rhombohedral VTiCN (R3m, no. 160)
functional: r²SCAN
density of states within about 0.2 eV of the Fermi energy: 0.414 states/eV per atom
average Fermi velocity: 4.327 10⁵ m/s

cubic Cu-Sn compound Cu₃Sn (Pm3̄m, no. 221), cell parameters taken from Pt₃Sn
functional: PBEsol+SOC
density of states within about 0.2 eV of the Fermi energy: 0.324 states/eV per atom
average Fermi velocity: 10.18 10⁵ m/s

monoclinic ordered W₀.₅Mo₀.₅ (P2₁/m, no. 11)
functional: r²SCAN
density of states within about 0.2 eV of the Fermi energy: 0.459 states/eV per atom
average Fermi velocity: 7.959 10⁵ m/s

hexagonal Ir-Rh-Pt compound IrRhPt₆ (P6̄m2, no. 187)
functional: vdW-DF-cx
density of states within about 0.2 eV of the Fermi energy: 1.869 states/eV per atom

BiTiO3 (Pm-3m), at 8 GPa
functional: PBEsol
density of states within about 0.2 eV of the Fermi energy: 0.430 states/eV per atom

fluorite-type PtGa2 (Fm-3m)
functional: PBE
density of states within about 0.2 eV of the Fermi energy: 0.382 states/eV per atom
average Fermi velocity: 10.54 10⁵ m/s

orthorhombic ordered TiSi₀.₅Ge₀.₅ (Pmmm, no. 47), biaxial ε∥ = +1%, (001) plane
functional: PBE
density of states within about 0.2 eV of the Fermi energy: 0.600 states/eV per atom
average in-plane stress (tensile positive): 2.139 GPa

monoclinic TaNbMoSi₆ (tantalum niobium molybdenum silicide) (P2, no. 3)
functional: r²SCAN
density of states within about 0.2 eV of the Fermi energy: 0.288 states/eV per atom

WPt (R-3m)
functional: PBE
density of states within about 0.2 eV of the Fermi energy: 0.848 states/eV per atom
average Fermi velocity: 6.084 10⁵ m/s

hexagonal Nb₃GeS₄O (P6̄m2, no. 187)
functional: PBEsol
density of states within about 0.2 eV of the Fermi energy: 0.456 states/eV per atom

tetragonal LiNiP (lithium nickel phosphide) (P4/nmm, no. 129)
functional: BLYP
density of states within about 0.2 eV of the Fermi energy: 0.690 states/eV per atom

hexagonal AgLiO (silver lithium oxide) (P6₃/mmc, no. 194), cell parameters taken from NaLiO
functional: optB88-vdW
remark: doubtful
density of states within about 0.2 eV of the Fermi energy: 0.121 states/eV per atom

hexagonal TiWP₂Cl₂ (P6̄m2, no. 187)
functional: PBEsol
density of states within about 0.2 eV of the Fermi energy: 0.774 states/eV per atom

monoclinic HfZrNiP (hafnium zirconium nickel phosphide) (P2₁/m, no. 11)
functional: MS2
density of states within about 0.2 eV of the Fermi energy: 0.696 states/eV per atom

cubic SrRuO3 (Pm-3m)
functional: PBEsol
density of states within about 0.2 eV of the Fermi energy: 0.532 states/eV per atom
spin polarization P close to the Fermi level: 6.81 %
highest spin moment of any atom: 1.120 μB
expt.: SrRuO3 (Pnma): ordered moment 1.4 μB (for Ru, neutron powder diffraction)

cubic Mo-Ru-Al compound MoRu₂Al (Fm3̄m, no. 225)
functional: r2SCAN+rVV10
density of states within about 0.2 eV of the Fermi energy: 0.904 states/eV per atom
average Fermi velocity: 2.575 10⁵ m/s
Voigt–Reuss–Hill shear modulus: 99.67 GPa
Young's modulus E in the Hill approximation: 266.1 GPa
stiffness matrix element C11: 363.9 GPa
stiffness matrix element C12: 220.5 GPa

tetragonal CrB, applied [110]–[001] shear of +6.75%
functional: SCAN
density of states within about 0.2 eV of the Fermi energy: 0.513 states/eV per atom

monoclinic Ni₂Pd₂SiGe₃ (Pm, no. 6)
functional: r2SCAN+rVV10
density of states within about 0.2 eV of the Fermi energy: 0.304 states/eV per atom

monoclinic ordered Hf₀.₂₅Ti₀.₇₅Si (Pm, no. 6), biaxial ε∥ = +2%, (001) plane
functional: rSCAN
density of states within about 0.2 eV of the Fermi energy: 0.280 states/eV per atom

rhombohedral LaVO₃ (lanthanum vanadium oxide) (R3̄c, no. 167)
functional: PBEsol
density of states within about 0.2 eV of the Fermi energy: 0.561 states/eV per atom
spin polarization P close to the Fermi level: 96.37 %
highest spin moment of any atom: 1.669 μB
expt.: LaVO3 (distorted perovskite, Pnma): ordered moment 1.3 μB (for V, neutron scattering)

monoclinic Ni₂Hf₂GeSi₃ (Pm, no. 6)
functional: PBEsol
density of states within about 0.2 eV of the Fermi energy: 0.505 states/eV per atom

cubic W-Ru-Ag-Al compound WRuAgAl (F4̄3m, no. 216)
functional: PBEsol
remark: doubtful
density of states within about 0.2 eV of the Fermi energy: 0.347 states/eV per atom

TiSnS3Se, sheet
functional: PBE
density of states within about 0.2 eV of the Fermi energy: 0.184 states/eV per atom

tetragonal Hg₃PbSeTe₃ (P4/mmm, no. 123), P = 4.5 GPa
functional: PBE
remark: doubtful
density of states within about 0.2 eV of the Fermi energy: 0.380 states/eV per atom

tetragonal TaTiN (tantalum titanium nitride) (P4/nmm, no. 129), +1% equibiaxial strain in (100), other strain components zero
functional: PBE
density of states within about 0.2 eV of the Fermi energy: 0.993 states/eV per atom

cubic FeAs (iron arsenide) (Fm3̄m, no. 225)
functional: AM05
remark: not the ground state
density of states within about 0.2 eV of the Fermi energy: 1.552 states/eV per atom
average Fermi velocity: 2.858 10⁵ m/s
spin polarization P close to the Fermi level: -64.61 %
highest spin moment of any atom: 2.200 μB
expt.: FeAs (MnP type, Pnma): ordered moment 0.5 μB (for Fe, double-helical spin order)

VSSe, ultrathin sheet, cell parameters taken from TiSSe
functional: RPBE
remark: doubtful
density of states within about 0.2 eV of the Fermi energy: 0.511 states/eV per atom
spin polarization P close to the Fermi level: 86.67 %

HgSiBi2 (P3m1), on the lattice of CdSiBi2
functional: r2SCAN+rVV10
density of states within about 0.2 eV of the Fermi energy: 0.476 states/eV per atom
average Fermi velocity: 4.792 10⁵ m/s

orthorhombic Pt₃Cd₃AlAs (platinum cadmium aluminum arsenide) (Pmm2, no. 25)
functional: PBE
density of states within about 0.2 eV of the Fermi energy: 0.279 states/eV per atom

trigonal ordered GeS₀.₅Se₁.₅ (P3m1, no. 156), cell parameters taken from Ti₂SSe₃
functional: r2SCAN+rVV10
density of states within about 0.2 eV of the Fermi energy: 0.172 states/eV per atom

orthorhombic Ta-W-Mo compound Ta₃WMo₂ (Amm2, no. 38), -2.25% strain along [010], no Poisson relaxation
functional: PBE
density of states within about 0.2 eV of the Fermi energy: 0.677 states/eV per atom

B4AlP4As (Imm2)
functional: r²SCAN
density of states within about 0.2 eV of the Fermi energy: 0.111 states/eV per atom